First-principles data

Q: What does r²SCAN+SOC give for hexagonal Ag1 Hf1 Sn1 in P6₃mc?
A: The volume is 20.2 Å³/atom.

Task: estimate the vdW-DF2 result for chalcopyrite MgSiN₂ ((001)-plane biaxial strain: +1%).
Answer: volume 11.1 Å³/atom

Task: estimate the MACE-MPA-0 (machine-learned potential) result for SrZrO3 in P21/m.
Answer: volume 19.3 Å³/atom
Experimentally, SrZrO3 (Pnma) has a volume of 13.79 Å³/atom (diffraction).

Q: What does SevenNet-l3i5 (machine-learned potential) give for tetragonal Li2 Mg1 Se4 Ti1 in I4̄?
A: The volume is 25.6 Å³/atom.

Q: What does DFT-PBEsol give for Pb2HfGeN4 in Cm?
A: The volume is 16.1 Å³/atom.

Q: What does DFT-r2SCAN give for orthorhombic B4 Ba2 Cu1 Ir2 Rh1 in C222?
A: The volume is 17.3 Å³/atom.

Q: What does SevenNet-l3i5 (machine-learned potential) give for CaRhNiSi2 in I-4m2 (+2.4% uniaxial strain along [110])?
A: The volume is 16.4 Å³/atom.

Task: estimate the DFT-HSE06 result for In2S3 in R-3c (-2% biaxial strain in the (11-20) plane).
Answer: volume 21.7 Å³/atom
In the lab, unstrained In2S3 (R-3c) shows a volume of 21.83 Å³/atom (diffraction).

Task: estimate the DFT-r2SCAN result for rhombohedral ordered Mg₀.₆Zn₀.₄O in R3̄m (under an applied pressure of 4 GPa).
Answer: volume 9.3 Å³/atom

Task: estimate the DFT-PBEsol result for rhombohedral B3 Cr1 in R3̄m.
Answer: volume 7.8 Å³/atom

Task: estimate the HISS+SOC result for kesterite-type Cu₂ZnGeTe₄ (uniaxial [100] strain of +2%).
Answer: volume 27.4 Å³/atom

Task: estimate the DFT (LDA) result for tetragonal Ag3 Pd1 Zn4 in P4/mmm.
Answer: volume 14.3 Å³/atom